Computed values

[DFT (LDA)] GaBP2 (space group P3m1): atomic volume = 15.3 Å^3/atom
[MACE-MPA-0 (machine-learned potential)] Ba2RuTaO6 (space group Fm-3m): atomic volume = 13.8 Å^3/atom
[MACE-MPA-0 (machine-learned potential)] fluorite-type mercury(II) fluoride, at 6 GPa: atomic volume = 14.4 Å^3/atom; vs experiment: HgF2 (Fm-3m) at ambient pressure: volume 14.17 Å³/atom (diffraction)
[DFT-PBEsol] wurtzite InN (space group P63mc), at 20 GPa: atomic volume = 13.7 Å^3/atom; vs experiment: InN (P63mc) at ambient pressure: volume 15.39 Å³/atom (diffraction)